According to HSE06@PBE, a sheet of ZrSn2S6 (space group C2/m) (1 layer) has a theoretical smallest direct gap of 2.430 eV.
According to vdW-DF2, a sheet of GeSb2Te4 (space group R3m) (1 layer) (remark: doubtful: it includes the strain energy of another functional's geometry) has a formation energy from the elements of 0.04 eV/atom.
According to PBE, a Zn_In center in Pt5InP (space group P4/mmm, No. 123) (1 in 4) has a ΔE_sub of 0.06 eV.
At the PBE level, the (11-20) surface of GaAlP2 (space group P3m1, No. 156) (7.8 Å film) shows an ionization energy of 5.70 eV.
According to LAK, a neutral Si_i center in moissanite-6H (SiC) (48-atom cell, C-rich) (remark: doubtful: it includes the strain energy of another functional's geometry) has a formation energy of 11.36 eV.
According to PBE, Ti3GeO8 (space group Immm, No. 71) has an average bond length from Ti to its 6 closest atoms of 1.973 Å.
At the WC level, ScIn3O6 (space group R3, No. 146) shows a CBM effective mass of 0.25 m_e.
According to PBE+U, EuO (space group Fm-3m) (remark: doubtful) has a N(E) within ~0.2 eV of EF of 0.132 states/eV per atom and a spin polarization around the Fermi energy of 99.78 %.
At the PBEsol level, the (110) surface of rocksalt CaTe (space group Fm-3m, No. 225) (6.7 Å film) shows a conduction band minimum below the vacuum level of 3.02 eV. Experimentally, CaTe (Fm-3m) has an electron affinity of 3.53 eV (temperature dependence of conductivity and thermionic emission).
According to HSE06@PBE, a slab model of the (110) surface of GaP (about 10 Å thick, with As for the outermost P) has a theoretical smallest direct gap of 2.201 eV.
According to PBE+D3(BJ), HfTaS2Se2 (space group Pm, No. 6) has an a of 5.931 Å, a b-axis length of 3.501 Å and a cell length c of 6.089 Å.
According to rev-vdW-DF2, an ultrathin sheet of W2S3Se (space group Cm, No. 8) (3 layers) has a cleavage energy Ecl of 0.39 J/m².
At the PBEsol level, CaZnHf2O4F4 (space group Cm) shows a theoretical density of 7.185 g/cm3, an average nearest-neighbour interatomic distance of 2.099 Å, an a of 12.46 Å, a b-axis length of 3.618 Å, a cell length c of 6.246 Å and a β angle of the conventional unit cell of 98.51 deg.
According to PBE+D4, the (110) surface of rocksalt LiH (4.2 Å film) has a specific surface energy of 0.96 J/m².
At the PBE+D3(BJ) level, an ultrathin sheet of NbS2 (space group P63/mmc, No. 194) (3 layers) shows a N(E) within ~0.2 eV of EF of 0.833 states/eV per atom.
According to PBE+D3(BJ), InGa3Se4 (space group P1, No. 1) (remark: doubtful: the cell and its end members may not have kept one structure) has an InSe–GaSe mixing energy (C2/m endmembers as reference) of 10.38 meV atom⁻¹.
According to PBE, the (010) surface of HfZrO4 (space group Cmmm, No. 65) (10.4 Å film) has a specific surface energy of 1.07 J/m².
According to r2SCAN, a (010) film of TiRuO4 (about 13 Å thick ({110} on the underlying tetragonal axes)) has a N(E) within ~0.2 eV of EF of 0.336 states/eV per atom, a spin polarization around the Fermi energy of -76.01 % and a largest single-site spin moment (m_max) of 1.111 μB.
At the HSE06@PBE level, the (001) surface of rocksalt MgSe (13.6 Å film) shows an ionization energy of 5.85 eV.
According to MS2, the (100) surface of Hf3Ge2 (space group P4/mbm, No. 127) (7.1 Å film) has a N(E) within ~0.2 eV of EF of 1.035 states/eV per atom.
At the r2SCAN level, the (010) surface of Al3NPAs (space group Imm2, No. 44) (7.4 Å film) shows a conduction band minimum below the vacuum level of 3.79 eV.
At the PBEsol level, FeCoNi (space group P3m1, No. 156) shows a single-crystal elastic constant C12 of 159.2 GPa, a single-crystal elastic constant C13 of 113.3 GPa, a single-crystal elastic constant C33 of 393.4 GPa, a single-crystal elastic constant C44 of 48.70 GPa and a largest single-site spin moment (m_max) of 2.303 μB.
According to PBEsol, a neutral Ga_i center in GaAl4P5 (space group Imm2, No. 44) (30-atom cell) has a largest displacement magnitude among host-lattice atoms of 0.221 Å.
At the PBE+D3(BJ) level, Pt2S2SeTe (space group P3m1, No. 156) shows an atomic volume of 19.4 A^3/atom.
At the MACE-MPA-0 (machine-learned potential) level, PbRuO4 (space group P-421m, No. 113) shows a bulk elastic modulus of 119 GPa.
According to RPBE, a neutral B-on-Al antisite in AlBNP (space group P-6m2) (48-atom cell, from the pure elements) (remark: doubtful: it includes the strain energy of another functional's geometry) has a formation energy of 0.70 eV.
At the PBE+D3 level, a neutral V_Te center in Sn2S2SeTe (space group P3m1, No. 156) (24-atom cell, from the pure elements) shows a formation energy of 0.45 eV.
According to HSE06@PBE, Mg4H2O5 (space group P-3m1) has a theoretical smallest direct gap of 6.236 eV.
At the PBEsol level, an ultrathin sheet of TaMoSeS3 shows a N(E) within ~0.4 eV of EF of 0.542 states/eV per atom and a mixing energy relative to isostructural TaMoSe4 and TaMoS4 sheets of 7.367 meV atom⁻¹.
According to SCAN, Nb2CAs MAX phase (space group P63/mmc, No. 194) has a N(E) within ~0.4 eV of EF of 0.324 states/eV per atom.
According to SevenNet-l3i5+D3(BJ) (machine-learned potential), BaAgBi (space group P63/mmc) has a formation energy from the elements of -0.66 eV/atom.
At the PBE level, Cd6Te2S3Se (space group Cm, No. 8) (remark: doubtful: it includes the strain energy of another functional's geometry) shows a formation energy from the elements of -0.55 eV/atom.